First-principles data

We ran MACE-MPA-0 (machine-learned potential) on MnTiO₄ [Cmmm, orthorhombic] (remark: not the ground state) and found that its lowest Γ-point phonon frequency excluding acoustic modes (imaginary reported as negative) is 46.44 cm-1. When Mn3Ge [Pm-3n] (-2% uniaxial strain along [001]) is calculated with PBEsol, the average DOS within approximately ±0.2 eV of the Fermi level is 1.397 states/eV per atom, the spin polarization near the Fermi level is 39.39 %, the highest spin moment of any atom is 0.770 Bohr magnetons, the strain energy is 4.101 meV atom⁻¹ and the uniaxial stress σ (positive in tension) is -6.003 GPa. When unstrained Mn3Ge (hexagonal, P63/mmc) is measured, the ordered moment is 2 μB (for Mn, neutron diffraction). When Sc7YN8 [Cmmm] is calculated with LDA, the crystallographic density D_x is 4.730 g/cm3, the average nearest-neighbor distance ⟨d_NN⟩ is 2.200 angstrom, the a-axis length is 6.353 angstrom, the unit-cell edge length b is 17.95 angstrom, the lattice constant c is 3.174 angstrom and the average distance from the Y site to its 6 nearest neighbors is 2.307 angstrom. We ran HSE06@PBE on Suzuki-type Li6MgCl8 [Fm-3m] and found that its calculated bandgap energy is 7.56 eV. When NbW2Mo [P4mm] is calculated with PET-OMat-S (machine-learned potential), the lowest Γ-point phonon frequency excluding acoustic modes (imaginary reported as negative) is 126.8 cm-1. We ran PET-OMat-S (machine-learned potential) on TiTaNb₂Co₈ [R3m, rhombohedral] and found that its atomic volume is 12.5 Å³ per atom. When W4S5Te3 [Cm] (-3.6% biaxial strain in the (100) plane) is calculated with PBE+D3(BJ), the strain energy is 40.16 meV atom⁻¹ and the direction-averaged in-plane stress σ_ip (positive for tension) is -9.460 GPa. When YIn₄N₅ [C2/m, monoclinic] (in the unit cell of YSc₄N₅) is calculated with r2SCAN (remark: without LO-TO splitting), the highest Γ-point phonon frequency is 636 cm-1. When Sr2HfRuO6 [C2/m] is calculated with MACE-MPA-0 (machine-learned potential) (remark: without LO-TO splitting), the highest Γ-point phonon frequency is 727 cm-1. We ran PBEsol on FeCoP [Pnma, orthorhombic] and found that its average DOS within approximately ±0.4 eV of the Fermi level is 0.680 states/eV per atom, its spin polarization near the Fermi level is -50.51 % and its highest spin moment of any atom is 1.648 Bohr magnetons. When Ca₂AsH [P6̄m2, hexagonal] (pressure: 6 GPa) is calculated with SCAN, the harmonic mean of the directional hole effective masses is 1.096 m_0. When GeC₃O₈ [C2, monoclinic] is calculated with GLLB-SC, the harmonic mean of the directional hole effective masses is 2.300 m_0. We ran PBE+U on Cu2MnHfF8 [I-4] and found that its atomic volume is 12.5 Å³ per atom. We ran LDA on Al₅GaN₆ [P3m1, trigonal] and found that its calculated bandgap energy is 3.64 eV. We ran PET-OMAD-S (machine-learned potential) on LiPdIn₂ [Fm3̄m, cubic] and found that its atomic volume is 17.3 Å³ per atom. We ran r²SCAN+rVV10 on 1T-TaS2 [P-3m1] (+1% uniaxial strain along [1-100]) and found that its atomic volume is 19.5 Å³ per atom. In experiments on unstrained TaS2 (Fmm2), the volume is 35.06 Å³/atom (diffraction). When FePtMn₆ [Cmcm, orthorhombic] is calculated with PET-OMat-S (machine-learned potential), the ΔH_f is -0.10 eV per atom. When tritin tetranitride (Sn₃N₄) [P31c, trigonal] is calculated with PET-MAD-S 1.6 (machine-learned potential), the ΔH_f is 0.20 eV per atom. We ran PBE on MnCoB₂ [Pmn2₁, orthorhombic] (uniaxial strain ε = -1.2% along [001]) and found that its a-axis length is 3.030 angstrom, its unit-cell edge length b is 5.332 angstrom, its lattice constant c is 3.964 angstrom, its crystallographic density D_x is 7.028 g/cm3, its average nearest-neighbor distance ⟨d_NN⟩ is 1.964 angstrom and its shortest B nearest-neighbour distance is 1.821 angstrom. When disodium disulfide (NaS) [Pm3̄m, cubic] is calculated with revPBE, the average DOS within approximately ±0.2 eV of the Fermi level is 0.901 states/eV per atom and the ⟨v_F⟩ is 4.934 10⁵ m/s. When K₂CdSe₂O₆ [R3̄m, rhombohedral] is calculated with PBEsol, the calculated E_g (direct) is 4.197 eV. We ran PBE0 on ZrSiC₂ [P6₃mc, hexagonal] ((0001)-plane biaxial strain: +1.5%) and found that its calculated bandgap energy is 2.29 eV. We ran PBEsol on ScAlN2 [P3m1] (-3.6% uniaxial strain along [11-20]) and found that its static dielectric constant ε_0 is 11.4. We ran PW91 on cubic perovskite strontium hafnium oxide and found that its calculated bandgap energy is 3.81 eV. In experiments on SrHfO3 (Pm-3m), the band gap is 6.1 eV (cubic perovskite).